First-principles data

DFT (PBEsol) gives Na2CaSnCl6 [R3] a B0 of 25 GPa. PET-OMAD-S (machine-learned potential) gives Hf2GaC [R3m] a B0 of 130 GPa. PET-MAD-S 1.6 (machine-learned potential) predicts that CuAu-ordered AgInSe2 [P-4m2] has a B0 of 48 GPa. When AgInSe2 (chalcopyrite, I-42d) is measured, the bulk modulus is 42 GPa. PET-OMAD-S (machine-learned potential) gives LaPdGa5 [P4/mmm] a B0 of 79 GPa. hybrid DFT (HSE06) predicts that Ti6ZnAs2 [P-62m] has a B0 of 145 GPa. DFT (PBEsol) predicts that MoGeO2 [R-3m] has a B0 of 159 GPa. PET-OMAD-S (machine-learned potential) gives TaNb5C6 [P-6] a B0 of 263 GPa. DFT (PBEsol) gives AuCuAl [Ama2] a B0 of 152 GPa. DFT (PBEsol) gives SrZrF6 [Fm-3m] a B0 of 51 GPa. SevenNet-l3i5 (machine-learned potential) predicts that CuHg2AlSe4 [I-4] has a B0 of 50 GPa. DFT (PBEsol) predicts that Li2CdZnSb2 [R3m] has a B0 of 45 GPa. PET-OMat-S (machine-learned potential) gives Ga5NPAs3 [Cm] a B0 of 72 GPa. PET-OMAD-S (machine-learned potential) predicts that chalcopyrite CdSiAs2 has a B0 of 65 GPa. PET-OMAD-S (machine-learned potential) gives Ba2ZnTeO6 [Fm-3m] a B0 of 126 GPa. Measurements on Ba2ZnTeO6 (12-layer polytype, R-3m) find a bulk modulus of 108 GPa (powder, synchrotron X-ray diffraction in a diamond anvil cell with neon). DFT (r2SCAN) predicts that Al4As3Bi [P-43m] has a B0 of 66 GPa. DFT (PBEsol) predicts that V6RhPd [Pm-3] has a B0 of 226 GPa. DFT (PBEsol) predicts that In4PN2Sb [Pm] has a B0 of 76 GPa. PET-OMat-S (machine-learned potential) gives TaMoN2 [P-6] a B0 of 323 GPa. SevenNet-l3i5 (machine-learned potential) gives Ag3Si2 [R-3m] a B0 of 84 GPa. DFT (r2SCAN) gives RhAl [P4/mmm] a B0 of 216 GPa. DFT (PBEsol) predicts that Co2Ag3 [R-3m] has a B0 of 149 GPa. DFT (r2SCAN) gives NiB [Cmcm] a B0 of 276 GPa. hybrid DFT (HSE06) gives MoRuAg [I4mm] a B0 of 165 GPa. SevenNet-l3i5 (machine-learned potential) gives Li2CdSiSeTe3 [Cm] a B0 of 27 GPa. MACE-MPA-0 (machine-learned potential) gives Ag2Cu5 [I4/mmm] a B0 of 110 GPa. DFT (PBEsol) gives KNa2SbS2Se2 [Fmm2] a B0 of 18 GPa. GFN1-xTB (tight binding) predicts that Be2TeSe [Cmmm] has a B0 of 80 GPa. PET-MAD-S 1.6 (machine-learned potential) gives In2GaAsSb2 [I-4m2] a B0 of 48 GPa. DFT (PBEsol) predicts that Ag2Cu3 [C2/m] has a B0 of 143 GPa. DFT (PBEsol) predicts that KRuF6 [P312] has a B0 of 11 GPa. SevenNet-l3i5 (machine-learned potential) predicts that CsNa2ScP2O8 [P-3m1] has a B0 of 66 GPa. hybrid DFT (HSE06) predicts that ScNi5 [F-43m] has a B0 of 173 GPa.